## monoclinic ZrO2 (P21/c), +1.5% biaxial strain in the (001) plane
rigid-ion Morse (force field) results
volume: 12.0 A^3/atom
experiment: unstrained ZrO2 (P21/c): volume = 11.74 Å³/atom (diffraction)

## Sc3PSe7 (R3m), at p = 4 GPa
GGA-PBE results
density of electronic states g(E) within roughly 0.4 eV on either side of the Fermi level: 0.181 states/eV per atom

## PbCdTe2 (R-3m)
revPBE results
volume: 33.1 A^3/atom

## HgF (F-43m)
r²SCAN results
density of electronic states g(E) within roughly 0.2 eV on either side of the Fermi level: 0.389 states/eV per atom
average band velocity magnitude at E_F: 6.264 10⁵ m/s

## BiSbS3, two-dimensional crystal
r2SCAN+D4 results
remark: doubtful
valence band maximum below the vacuum level: 6.34 eV

## Sc3AlN4 (P-43m), uniaxial [110] strain of +0.75%
r²SCAN results
volume: 13.5 A^3/atom

## La4Mn3O12 (R-3)
r²SCAN results
magnetization M: 0.47 μB/atom

## Rb2NiTe2 (Immm), +4.5% shear strain between [100] and [010]
AM05 results
E_strain: 3.068 meV atom⁻¹
τ: 0.645 GPa

## SbAlO3 (R3m)
LDA results
ΔE_f: -2.29 eV/atom

## Cs2SnPCl (P-6m2)
GGA-PBEsol results
ΔE_f: -0.76 eV/atom

## HfZr2Nb2N5 (R3m), -0.8% (0001) biaxial strain
r²SCAN results
length of lattice vector a: 3.161 Å
unit-cell parameter c: 39.26 Å
mass density: 9.048 g cm⁻³
mean NN distance: 2.232 Å
relative change in the (0001) interplanar spacing: 0.767 %

## Ga3PAs2 (I-4m2), in the In3PAs2 lattice
GFN1-xTB (tight binding) results
bulk modulus K: 27 GPa

## 4H diamond (C) (P63/mmc), +1.6% uniaxial strain along [0001], other dimensions held
GW (G0W0 from PBEsol) results
calculated min. direct gap: 6.741 eV
experiment: unstrained C (diamond, Fd-3m): smallest direct gap = 7.3 eV (Γ25'v to Γ15c)

## Sn2SSe3, sheet
GGA-PBEsol results
valence band maximum below the vacuum level: 6.13 eV

## Hf3V4Fe3Si6 (P-62m)
GGA-PBE results
ΔE_f: -0.46 eV/atom

## monoclinic WO3 (P21/c), +1% (001) biaxial strain
CHGNet 0.3.0 (machine-learned potential) results
remark: doubtful
E_strain: 2.471 meV atom⁻¹
average in-plane normal stress (+ tensile, − compressive): 2.434 GPa